Computed values

Nb3Au (Pm-3n)
functional: B3LYP
spin moment at the Nb site: 0.18 μ_B

A15 Ti3Ir (Pm-3n)
functional: vdW-DF2
spin moment at the Ti site: 0.00 μ_B

CaFeSi2O6 (C2/c)
functional: MS2
spin moment at the Fe site: 0.00 μ_B

CaTi2O4-type magnesium chromite
functional: LAK
atomic volume: 9.6 Å3/atom
experiment: MgCr2O4 (Fd-3m): volume 10.33 Å³/atom (diffraction)

C14 ScMn2 (P63/mmc)
functional: DFT (LDA)
E_form: -0.14 eV atom⁻¹

double perovskite strontium aluminum niobate
functional: revPBE+D3
E_form: -3.00 eV atom⁻¹

rutile magnesium difluoride (P4_2/mnm), with r2SCAN cell and atomic positions
functional: DFT-HSE06
calculated energy band gap: 9.44 eV
experiment: optical gap 11.8 eV (single crystal, approximate one-photon absorption edge)

orthorhombic Rb4Ge(P2Se6)2 (Pca2_1)
functional: DFT-PBE
unit-cell parameter a: 14.992 Å
lattice constant b: 7.519 Å
unit-cell parameter c: 24.966 Å
experiment: a = 14.188, b = 7.357, c = 24.291 Å (293 K, diffraction, on the paper's own axes)

monoclinic Li2In2GeSe6 (Cc)
functional: DFT-HSE06
unit-cell parameter a: 12.875 Å
lattice constant b: 7.556 Å
unit-cell parameter c: 12.794 Å
β: 109.71 deg
experiment: a = 12.723, b = 7.453, c = 12.67 Å (single crystal, 296 K, single-crystal diffraction, on the paper's own axes)

AlB2-type manganese diboride
functional: r²SCAN+rVV10
atomic volume: 7.8 Å3/atom
experiment: volume 7.93 Å³/atom (diffraction)

BaLa2ZnO5 (I4/mcm)
functional: r²SCAN+D3
E_form: -3.12 eV atom⁻¹

alpha-copper(I) gallium oxide
functional: DFT-HSE06
highest phonon frequency as q → 0 including the nonanalytic term: 764 1/cm

1T-vanadium(IV) selenide (P-3m1)
functional: vdW-DF-cx
atomic volume: 19.2 Å3/atom

Bi12GeO20 (I23)
functional: r²SCAN+rVV10
elastic constant C33: 140 GPa
elastic constant C44: 28.4 GPa
elastic constant C66: 28.4 GPa
experiment: C44 25.52 GPa

C14 TiMn2
functional: RPBE
net magnetic moment μ: 0.29 μB per atom

hcp elemental terbium
functional: DFT-PBEsol
unit-cell parameter a: 3.551 Å
unit-cell parameter c: 5.580 Å
experiment: a = 3.61 Å (hexagonal)

orthorhombic BiMg2VO6 (Pnma)
functional: RPBE
static dielectric constant κ: 12.5

fluorite terbium(IV) oxide, 4f in valence
functional: LDA+U
E_form: -3.13 eV atom⁻¹
experiment: formation enthalpy -972 kJ/mol, or -3.36 eV/atom (fluorite)

AsI3 (R-3), on the r2SCAN+rVV10 structure
functional: PBE0
calculated E_g (direct): 3.54 eV

tetragonal Rh2VSn (I4/mmm)
functional: r²SCAN+D4
remark: in its own antiferromagnetic order
net magnetic moment μ: 0.00 μB per atom

orthorhombic NaBaP3O9 (P2_12_12_1)
functional: r²SCAN+D4
E_form: -2.66 eV atom⁻¹

IrS2 (Pnma)
functional: PET-MAD (a learned potential that was trained on r²SCAN), at its own relaxed structure and not DFT's
E_form: -0.51 eV atom⁻¹
experiment: formation enthalpy -33 kcal/mol (298 K)

C54 TiSi2 (Fddd)
functional: RPBE
aggregate shear modulus: 108 GPa
polycrystalline Young's modulus E: 256 GPa
polycrystalline Poisson's ratio ν: 0.186
elastic constant C11: 298 GPa
elastic constant C12: 25.1 GPa
elastic constant C13: 80.2 GPa
experiment: shear modulus 116.9 GPa (single crystal, Hill average of Nakamura's measured elastic constants), Young's modulus 272 GPa (293 K), Poisson's ratio 0.24

monoclinic GdCd4O(BO3)3 (Cm)
functional: DFT-r2SCAN
atomic volume: 12.0 Å3/atom
experiment: volume 12.04 Å³/atom (293 K, diffraction)

α-tin(II) oxide
functional: DFT-HSE06
atomic volume: 18.1 Å3/atom
experiment: volume 17.46 Å³/atom (diffraction)

gamma-copper monoiodide
functional: DFT-r2SCAN
TO phonon frequency at Γ: 130 1/cm
experiment: zone-centre TO phonon 16.5 meV

orthorhombic YF3 (Pnma)
functional: PET-MAD (a learned potential that was trained on r²SCAN), at its own relaxed structure and not DFT's
E_form: -4.51 eV atom⁻¹
experiment: formation enthalpy -1718.8 kJ/mol, or -4.4535 eV/atom (298 K)

rock-salt lead monoselenide
functional: DFT-PBE
calculated energy band gap: 0.43 eV
experiment: band gap 0.28 eV (cubic, 298 K)

zinc-blende aluminium arsenide
functional: DFT-HSE06
remark: without LO-TO splitting
maximum zone-center phonon frequency (no LO-TO splitting): 361 1/cm
experiment: highest zone-centre phonon 363 cm⁻¹ (zinc blende, Raman)

tetragonal ordered In0.5Al0.5P (I-42d)
functional: r²SCANh
calculated energy band gap: 2.45 eV
experiment: In0.5Al0.5P (alloy, F-43m): smallest direct gap 2.61 eV (film, 6e+17 carriers per cm³, p-type cladding layer in laser structure, photoreflectance)

wurtzite zinc monoxide (P6_3mc)
functional: B3LYP
E_form: -1.67 eV atom⁻¹
experiment: formation enthalpy -350.5 kJ/mol (wurtzite, 298.15 K)

spinel MnFe2O4 (Fd-3m)
functional: PBE+D3
remark: D3 may have made this false
E_form: -1.38 eV atom⁻¹
experiment: formation enthalpy -1230 kJ/mol, or -1.82 eV/atom (298 K, thermochemical tables)